Task: estimate the the study of adsorption in HSE06 (starting from r2SCAN's structures) result for the (102) surface of SrZnAsF in P4/nmm (remark: at this coverage).
Answer: hybrid-DFT (HSE06) adsorption energy for *H 1.01 eV

Q: What does r2SCAN give for the point defect He<sub>i</sub> in Zr<sub>6</sub>In<sub>2</sub>N in Fm-3m, #225?
A: The net cell magnetic moment change ΔM for one added He atom is -2.02 Bohr magnetons.

Q: What does r2SCAN give for Y<sub>2</sub>Os in I4/mcm, #140?
A: The shear modulus μ is 29 GPa and the Young's modulus of elasticity is 79 GPa.

Q: What does r2SCAN give for Ta2Ir in P42/mnm?
A: The shear modulus μ is 131 GPa and the Young's modulus of elasticity is 340 GPa.

Q: What does r2SCAN give for Pt<sub>7</sub>SnSb<sub>2</sub> in I4/mmm, #139?
A: The magnetization M is 0.00 Bohr magnetons per atom.

Q: What does r2SCAN give for kalsilite (KAlSiO<sub>4</sub>) in P6<sub>3</sub>, #173?
A: The magnetization M is 0.00 Bohr magnetons per atom.

Q: What does r2SCAN give for magnetite (Fe<sub>3</sub>O<sub>4</sub>)?
A: The ΔH<sub>f</sub> is -1.64 eV/atom.
When it is measured, the formation enthalpy is -1118.4 kJ/mol (magnetite, 298.15 K).

Q: What does r2SCAN+D4 give for HfSiTe in P4/nmm, #129?
A: The magnetization M is 0.00 Bohr magnetons per atom.

Task: estimate the r2SCAN result for the (11-20) facet of W<sub>7</sub>Mo in R-3m, #166.
Answer: specific surface energy 3.46 J/m^2

Task: estimate the r2SCAN result for FeCoPt<sub>2</sub> in P4/mmm, #123.
Answer: K<sub>0</sub> 224 GPa

Q: What does r2SCAN give for the neutral point defect V<sub>Pd</sub> in ScPd<sub>2</sub>Si in Pnma, #62 (under palladium-rich conditions)?
A: The formation energy E<sub>f</sub> is 2.22 eV.

Q: What does r2SCAN give for Ti<sub>4</sub>CuAg in P4/mmm, #123?
A: The theoretical density is 6.22 g/cm³, the energy above the convex hull of competing phases is 0 meV atom⁻¹, the energy of cohesion is 4.33 eV/atom and the electronic density of states at the Fermi level N(E<sub>F</sub>) is 0.57 per eV per atom.

Task: estimate the r2SCAN+D4 result for AgRhS<sub>2</sub> in R3m, #160.
Answer: atomic volume 17.9 Å³/atom

Task: estimate the r2SCAN result for the (310) surface of GaAl2N3 in Cmc21.
Answer: IP 5.81 eV

Q: What does r2SCAN give for RbSr<sub>2</sub>BiO<sub>5</sub> in Immm, #71?
A: The magnetization M is 0.00 Bohr magnetons per atom.

Q: What does r2SCAN give for MnIrO<sub>4</sub> in Cmmm, #65?
A: The area-weighted mean surface energy from the Wulff construction is 1.506 J/m^2, the proportion of the equilibrium particle surface occupied by the dominant facet type is 38 %, the particle flatness (Wulff model) is 1.5, the elongation of the Wulff shape is 1.09, the sphericity of the Wulff shape is 0.89 and the formation energy E<sub>f</sub> of 5 nm NPs is -1.316 eV/atom.

Q: What does r2SCAN+rVV10, for its lowest face give for SrPdGa<sub>3</sub> in Cmcm, #63?
A: The surface energy γ is 1.11 J/m^2 and the electron work function is 3.81 eV.

Task: estimate the r2SCAN result for Ba<sub>3</sub>Fe<sub>2</sub>WO<sub>9</sub> in P6<sub>3</sub>mc, #186.
Answer: shear modulus μ 58 GPa and Young's modulus of elasticity 152 GPa

Q: What does the study of a defect (r2SCAN+rVV10, against HSE06's band edges) give for the point defect Ag<sub>i</sub> in MgHgZn<sub>2</sub>Se<sub>4</sub> in I-42m, #121?
A: The defect formation energy (DFE) with E<sub>F</sub> at the center of the band gap, under defect-favoring growth conditions is 1.05 eV and the interstitial formation energy at mid-gap (elemental reference) is 1.05 eV.

Q: What does r2SCAN+U give for BiSc7Cr8Te8O48 in P-1?
A: The calculated band-gap energy is 2.73 eV.

Task: estimate the r2SCAN result for the point defect H<sub>i</sub> in BaAgIn<sub>4</sub> in Cmcm, #63.
Answer: binding energy E<sub>b</sub> of one inserted H atom -0.26 eV, ΔV<sub>rel</sub>(H_i) 9.5 Å3 and net cell magnetic moment change ΔM for one added H atom 0.00 Bohr magnetons

Q: What does HSE06 give for Hf<sub>3</sub>SnO<sub>8</sub> in P-1, #2?
A: The calculated band-gap energy is 5.14 eV.

Q: What does HSE06 give for CuGeAsS in Pmn2<sub>1</sub>, #31?
A: The calculated minimum direct energy gap is 0.42 eV and the calculated energy gap including spin-orbit interaction is 0.42 eV.

Task: estimate the r2SCAN result for NaLiS in P4/nmm, #129.
Answer: shear modulus μ 26 GPa and Young's modulus of elasticity 64 GPa

Task: estimate the r2SCAN+rVV10 result for Ag8Hg8NiSb7Se16 in P1.
Answer: theoretical density 7.73 g/cm³, energy above the convex hull of competing phases 74 meV atom⁻¹, energy of cohesion 2.61 eV/atom and electronic density of states at the Fermi level N(E<sub>F</sub>) 0.22 per eV per atom

Task: estimate the r2SCAN result for NaInSnO<sub>4</sub> in Pnma, #62.
Answer: atomic volume 12.3 Å³/atom

Task: estimate the HSE06 result for Zn<sub>2</sub>BeSe<sub>3</sub> in I-4m2, #119.
Answer: calculated band-gap energy 3.13 eV

Q: What does a hydrogen-like model (on r2SCAN+rVV10's band mass) give for the point defect F<sub>i</sub> in Sr<sub>2</sub>Bi<sub>2</sub>Se<sub>5</sub> in P-3m1, #164 (remark: a hydrogen-like estimate)?
A: The energy of the defect's acceptor level (E<sub>VBM</sub> = 0) is 0.01 eV and the depth of the defect's deepest level from the nearer band edge is 0.01 eV.

Q: What does HSE06 give for KCuZnTe<sub>2</sub> in Pnma, #62?
A: The calculated minimum direct energy gap is 1.49 eV and the calculated energy gap including spin-orbit interaction is 1.34 eV.

Task: estimate the r2SCAN result for V<sub>12</sub>Al<sub>3</sub>C<sub>8</sub> in P6<sub>3</sub>/mcm, #193.
Answer: ΔH<sub>f</sub> -0.64 eV/atom

Task: estimate the r2SCAN0 result for ZrSiO4 in I41/amd.
Answer: atomic volume 10.8 Å³/atom
As measured, it has a volume of 10.90 Å³/atom (diffraction).

Task: estimate the r2SCAN result for LiSrAs in Pnma, #62.
Answer: magnetization M 0.00 Bohr magnetons per atom